Calculated properties

Calculations on V5Ru in Cmmm (+1.5% biaxial strain in the (100) plane) with DFT-LDA yield a calculated band gap of 0.00 eV.
Calculations on CaBiAsO6 in P312 (+1% biaxial strain in the (11-20) plane, other dimensions held) with RS-DDH yield a calculated band gap of 3.89 eV.
With HSE, we obtain for monoclinic MgMoO4 in P21/c a calculated band gap of 6.12 eV. In the lab, MgMoO4 (C2/m) shows a band gap of 4.97 eV (single crystal, optical absorption edge).
With HSE, we obtain for orthorhombic Ti2W in Cmcm a calculated band gap of 0.00 eV.